First-principles data

When tetragonal intermetallic PdCuIn4 in I422 is calculated with DFT (PBEsol), the electronic DOS in a window of about ±0.2 eV centered on the Fermi energy is 0.418 states/eV per atom.
When rhombohedral Li4AuCuSb2 (lithium gold copper antimonide) in R3m (+1% equibiaxial strain in (0001)) is calculated with DFT (PBEsol) (remark: without LO-TO splitting), the highest Γ-point phonon frequency is 386 cm-1.
We ran MACE-MPA-0+D3(BJ) (machine-learned potential) on orthorhombic Pb2HfSnO6 (lead hafnium tin oxide) in Amm2 and found that its volume is 14.1 Å³/atom.
We ran DFT (PBEsol) on tetragonal intermetallic RhMn in P4/mmm (remark: not the ground state) and found that its net spin moment is 0.59 Bohr magnetons per atom.
When monoclinic Pb2HfTiO6 (lead hafnium titanium oxide) in P2_1/c is calculated with DFT (PBEsol), the enthalpy of formation is -2.46 eV/atom.
When CuAu-ordered AlAs2Ga (ε_biax = +3% in the (110) plane, all other strains zero) is calculated with PBE+D3, the strain energy is 18.52 meV atom⁻¹ and the direction-averaged in-plane stress σip (positive for tension) is 4.031 GPa.
When CdHgTe2 in P-4m2 is calculated with CHGNet 0.3.0 (machine-learned potential), the lowest ω_opt(Γ) (< 0 if imaginary) is 15.67 cm-1.
When Ti8CN3 in P2/m (at 9 GPa) is calculated with DFT (r2SCAN), the longest Ti–neighbour distance in the first coordination sphere is 2.074 angstrom and the relative volume change is -3.888 %.
We ran PET-OMAD-S (machine-learned potential) on Ge2TiSiN4 in I-4 (remark: without LO-TO splitting) and found that its highest Γ-point phonon frequency is 826 cm-1.
We ran DFT-LDA on TaSnSe4 in P2/m (+4.5% uniaxial strain along [001], other dimensions held) (remark: doubtful: it includes the strain energy of another functional's geometry) and found that its strain energy is 22.22 meV atom⁻¹.
We ran DFT (r2SCAN) on orthorhombic MgZn2HgSe4 (magnesium zinc mercury selenide) in Pmm2 (+1% equibiaxial strain in (001)) (remark: without LO-TO splitting) and found that its highest Γ-point phonon frequency is 304 cm-1.
We ran PBE+D3(BJ) on orthorhombic O5V2 in Pmmn and found that its lattice parameter a is 3.551 angstrom, its unit-cell edge length b is 11.64 angstrom, its volumetric mass density is 3.355 g/cm3, its average distance from each atom to its closest neighbor is 1.702 angstrom, its minimum first-shell coordination distance d_min of O is 1.594 angstrom and its longest O–neighbour distance in the first coordination sphere is 2.051 angstrom. Measurements on it find a = 11.493, b = 3.562, c = 4.369 Å (powder X-ray diffraction, on the paper's own axes) and a density of 3.357 g/cm³.
We ran SCAN on hexagonal V10Sn3Si3 (vanadium tin silicide) in P-62m (-1.2% equibiaxial strain in (10-10)) and found that its electronic DOS in a window of about ±0.4 eV centered on the Fermi energy is 0.726 states/eV per atom.
When 33R-CSi in R3m (uniaxial strain ε = +0.8% along [0001]) is calculated with DFT (PBEsol), the average electron effective mass is 0.49 m_e. In experiments on unstrained CSi (α, wurtzite, P63mc), the electron mass is 0.6 m_e.
When rhombohedral intermetallic Co2NiCu2 in R3m is calculated with revPBE, the net spin moment is 0.72 Bohr magnetons per atom.
We ran rev-vdW-DF2 on a 2D sheet of GeSb2Se4 and found that its lattice parameter a is 3.992 angstrom, its average distance from each atom to its closest neighbor is 2.784 angstrom and its geometric thickness (center to center of the outermost atoms) is 10.54 angstrom.
When B2 AuZn in Pm-3m is calculated with SCAN, the electronic DOS in a window of about ±0.2 eV centered on the Fermi energy is 0.224 states/eV per atom.
When monoclinic In2GaAlO6 (indium gallium aluminum oxide) in Cm (-1.2% equibiaxial strain in (100)) is calculated with mBJ, the average electron effective mass is 0.36 m_e.
We ran CHGNet 0.3.0 (machine-learned potential) on a 2D sheet of NbSSe and found that its mean 2D Young's modulus is 30.32 N/m.
We ran DFT (r2SCAN) on monoclinic Pt2PdNiSi4 (platinum palladium nickel silicide) in Pm (remark: doubtful: it includes the strain energy of another functional's geometry) and found that its enthalpy of formation is -0.58 eV/atom.
When orthorhombic PtSi is calculated with DFT (PBE), the longest Si–neighbour distance in the first coordination sphere is 2.889 angstrom.
When orthorhombic FeNiB (iron nickel boride) in Ima2 (ε_biax = +3.6% in the (001) plane, all other strains zero) is calculated with DFT (PBEsol), the net spin moment is 0.77 Bohr magnetons per atom.
We ran LAK on tetragonal BeO4Te in I-4 and found that its c33 is 49.04 GPa, its c44 is 19.06 GPa, its VRH Poisson's ratio is 0.205, its longitudinal wave speed cL in a polycrystal is 3.643 km/s, its vt (polycrystal) is 2.220 km/s and its elastic-constant Debye temperature TD is 296.8 K.
We ran PET-OMat-S (machine-learned potential) on cubic intermetallic PtIn2 in Fm-3m (+1% equibiaxial strain in (001)) and found that its strain energy is 1.300 meV atom⁻¹ and its direction-averaged in-plane stress σip (positive for tension) is 0.913 GPa.
When monoclinic GaAl2N3 (gallium aluminum nitride) in Cm (ordered Cm structure with 39% unlike-atom pairs) is calculated with HSE06@PBE, the calculated bandgap is 4.62 eV. As measured, GaAl2N3 (alloy, P63mc) has a band gap of 4.87 eV (film, optical transmittance and reflectance).
We ran MACE-MPA-0 (machine-learned potential) on trigonal HfZr2N3 (hafnium zirconium nitride) in P-3m1 and found that its volume is 12.1 Å³/atom.
When cubic intermetallic RuCuAl in F-43m (+1.5% equibiaxial strain in (111)) is calculated with PET-MAD-S 1.6 (machine-learned potential), the lowest ω_opt(Γ) (< 0 if imaginary) is 204.2 cm-1.
When tetragonal KCuWN2 (potassium copper tungsten nitride) in P-4m2 is calculated with PET-OMat-S (machine-learned potential), the c11 is 51.19 GPa, the c12 is 113.3 GPa, the c13 is 25.10 GPa, the c33 is 79.88 GPa and the c44 is 0.83 GPa.
We ran DFT (PBE) on L12 Pt3Sn in Pm-3m (at 2.5 GPa) and found that its lowest ω_opt(Γ) (< 0 if imaginary) is 87.36 cm-1.
We ran DFT (r2SCAN) on HfTi7N8 in P2/m (-1% biaxial strain in the (100) plane) and found that its electronic DOS in a window of about ±0.4 eV centered on the Fermi energy is 0.393 states/eV per atom, its strain energy is 3.942 meV atom⁻¹ and its direction-averaged in-plane stress σip (positive for tension) is -6.430 GPa.
We ran PET-OMAD-S (machine-learned potential) on cubic TaGe (tantalum germanide) in F-43m and found that its c11 is 114.2 GPa, its c12 is 93.52 GPa and its c44 is 0.20 GPa.
When orthorhombic FeCoB2 (iron cobalt boride) in Pmn2_1 (+0.75% equibiaxial strain in (010)) is calculated with DFT (PBEsol), the longest Co–neighbour distance in the first coordination sphere is 2.110 angstrom and the strain perpendicular to the (010) plane is -0.908 %.